crystal & symmetry & system & theory & remark & volume [Å³/atom] & observed \\
\hline
B2 MnPd & - & (001) plane strained biaxially by +1.2% & PBEsol & not the ground state & 14.4 & unstrained MnPd (Pm-3m): volume = 15.63 Å³/atom (diffraction) \\
Co2Cu4Al & C2/m, #12 & (001) plane strained biaxially by -1% & PET-OMat-S (machine-learned potential) & - & 11.6 & - \\